DFT results

Task: estimate the r²SCAN result for Zn3AgSc6 (space group P21/m).
Answer: cell volume per atom 20.1 A^3/atom

Q: What does r²SCAN give for Sc2Rh3In (space group P-3m1)?
A: The cell volume per atom is 16.4 A^3/atom.

Task: estimate the r²SCAN result for MnBiLi2S4 (space group P2/m).
Answer: cell volume per atom 19.0 A^3/atom

Q: What does r²SCAN give for Au2La3 (space group P4/mbm)?
A: The cell volume per atom is 29.2 A^3/atom.

Task: estimate the r²SCAN result for V2Eu2SrO8 (space group R-3m).
Answer: cell volume per atom 13.7 A^3/atom

Task: estimate the r²SCAN result for In3Co2Hf3 (space group P-62m).
Answer: cell volume per atom 18.6 A^3/atom

Task: estimate the r²SCAN result for Sn6CuSr2 (space group Amm2).
Answer: cell volume per atom 28.4 A^3/atom

Q: What does r²SCAN give for Mg2Zn7 (space group R-3m)?
A: The cell volume per atom is 15.9 A^3/atom.

Task: estimate the r²SCAN result for LiTi(CO3)(PO4) (space group P21).
Answer: cell volume per atom 13.6 A^3/atom

Task: estimate the r²SCAN result for CuTaHf (space group P4/nmm).
Answer: cell volume per atom 17.1 A^3/atom

Q: What does r²SCAN+U give for Mn2Fe3V(PO4)6 (space group R3)?
A: The cell volume per atom is 12.2 A^3/atom.

Q: What does r²SCAN+rVV10 give for C18H18Eu2N2O22 (space group P-1)?
A: The cell volume per atom is 9.8 A^3/atom.

Q: What does r²SCAN+rVV10 give for C12H14Cl2N2Zn (space group C2/c)?
A: The cell volume per atom is 10.4 A^3/atom.

Q: What does r²SCAN give for CuHf2Si (space group P21/m)?
A: The cell volume per atom is 17.2 A^3/atom.

Task: estimate the r²SCAN+rVV10 result for TaFeTe2 (space group Cm).
Answer: cell volume per atom 24.3 A^3/atom

Task: estimate the r²SCAN result for Ni3Nb2Si (space group P63/mmc).
Answer: cell volume per atom 12.9 A^3/atom

Q: What does r²SCAN give for Al2Zn15Y2 (space group R-3m)?
A: The cell volume per atom is 15.6 A^3/atom.

Task: estimate the r²SCAN result for alpha-uranium sesquinitride.
Answer: cell volume per atom 15.4 A^3/atom
Experimentally, it has a volume of 15.31 Å³/atom (diffraction).

Q: What does r²SCAN give for In3Mg4 (space group Immm)?
A: The cell volume per atom is 22.6 A^3/atom.

Q: What does r²SCAN give for Ca3In2Si3O12 (space group Ia-3d)?
A: The cell volume per atom is 11.7 A^3/atom.
Experimentally, Ca3In2Si3O12 (Ia-3d) has a volume of 11.74 Å³/atom (diffraction).

Q: What does r²SCAN give for PtCu2O4 (space group C2/m)?
A: The cell volume per atom is 11.1 A^3/atom.

Q: What does r²SCAN give for IrTa3Zr2 (space group P63/mmc)?
A: The cell volume per atom is 19.3 A^3/atom.

Q: What does r²SCAN+rVV10 give for Pu2PaRb3S6 (space group C2/m)?
A: The cell volume per atom is 28.4 A^3/atom.

Q: What does r²SCAN+U+rVV10 give for FeH2I5 (space group P21/m)?
A: The cell volume per atom is 35.6 A^3/atom.

Q: What does r²SCAN give for Cu2Pd2Hf3As4 (space group Pm)?
A: The cell volume per atom is 17.4 A^3/atom.

Task: estimate the r²SCAN+rVV10 result for TaCs2SI5 (space group I4mm).
Answer: cell volume per atom 40.4 A^3/atom

Q: What does r²SCAN give for AlMg3Sc4 (space group R-3m)?
A: The cell volume per atom is 22.0 A^3/atom.

Q: What does r²SCAN+rVV10 give for C14H12Br2HgN2O4 (space group C2/c)?
A: The cell volume per atom is 11.4 A^3/atom.

Q: What does r²SCAN give for Sr2Ag2Sn (space group P4/mbm)?
A: The cell volume per atom is 28.4 A^3/atom.

Q: What does r²SCAN+rVV10 give for VPbLiO4 (space group P21/m)?
A: The cell volume per atom is 13.8 A^3/atom.

Q: What does r²SCAN give for Al4InAu3Ba2 (space group P-4m2)?
A: The cell volume per atom is 23.4 A^3/atom.

Task: estimate the r²SCAN+U result for Fe3Bi3Sr6BaO16 (space group I4mm).
Answer: cell volume per atom 15.4 A^3/atom